We ran HSE06 on PbAl2Si2O8 (space group P-3, no. 147) and found that its crystal density is 4.084 g/cm³, its mean nearest-neighbor separation is 1.708 angstrom, its lattice parameter a is 5.224 angstrom, its length of lattice vector c is 7.662 angstrom and its ⟨d⟩ from the Pb site to its 6 NNs is 2.645 angstrom. Measurements on it find a = 5.25 Å (powder XRD). Measurements on PbAl2Si2O8 (triclinic lead feldspar) find a density of 4.093 g/cm³.